formula  symmetry  system  method  remark  calculated bandgap [eV]  measured
rhombohedral SrIn$_{2}$P$_{2}$  R$\bar{3}$m  -  HSE06  -  0.8  -
tetragonal InAlP$_{2}$  P$\bar{4}$m2  -  HSE06  -  2.3  Al0.5In0.5P (alloy, F-43m): smallest direct gap = 2.69 eV (film, 5 K)
orthorhombic RbTiF₄  #63  -  r2SCAN  -  1.1  -
monoclinic InAl$_{3}$P$_{4}$  Pm  -  HSE06  -  2.3  -
monoclinic Mg$_{3}$SiS$_{4}$Br$_{2}$  P2$_{1}$  -  r2SCAN  -  4.0  -
rock-salt CaS  -  start: r²SCAN  GW (G0W0@r2SCAN)  -  4.4  band gap = 4.43 eV (NaCl type, single crystal, 2 K, indirect, X conduction band to Gamma valence band)
tetragonal MgZn$_{3}$S$_{4}$  I$\bar{4}$2m  -  r2SCANh  -  3.6  Zn0.75Mg0.25S (alloy, P63mc): band gap = 3.95 eV (film, 300 K, optical transmission)
orthorhombic RbIBr$_{2}$  Pnma  -  HSE06  -  3.0  -
orthorhombic Sm$_{3}$Tl$_{5}$  Cmmm  -  r2SCAN  4f levels left out  0.0  -
orthorhombic BaHgTe$_{2}$  Pnma  -  HSE06  -  1.5  -
orthorhombic LaRhS$_{3}$  Pnma  -  DD-r2SCANH with spin-orbit coupling  -  1.3  -
LuMg2In  P4/mmm  -  r2SCAN  -  0.0  -
hexagonal BaZnOTe  P6$_{3}$mc  -  DD-r2SCANH with spin-orbit coupling  -  3.4  -
monoclinic P$_{4}$O$_{9}$  Cc  -  r2SCAN+D4  -  6.1  -
tetragonal Nb$_{2}$Co$_{2}$GaSb  I$\bar{4}$2d  -  HSE06  -  1.3  -
tetragonal Rb$_{2}$MnBr$_{4}$  P4/mmm  -  r2SCAN+U  -  2.8  -
CaGeP2  I-42d  -  HSE06  -  1.4  -
tetragonal KAgSe  P4/nmm  -  HSE06  -  1.4  -
Cs2S  Fm-3m  -  PBE  -  2.0  -
monoclinic Li$_{4}$Ag$_{2}$F$_{11}$  Cm  -  r2SCAN  -  0.5  -
Li4O(O2)  R-3m  -  GW (G0W0@HSE06)  -  7.7  -
monoclinic TaSiICl$_{7}$  Pm  -  r2SCAN+rVV10  -  1.5  -
HgZn4Te5  I-4  -  HSE06  -  1.6  -
tetragonal Ac$_{2}$TeSeF$_{2}$  P4/nmm  -  HSE06  -  1.6  -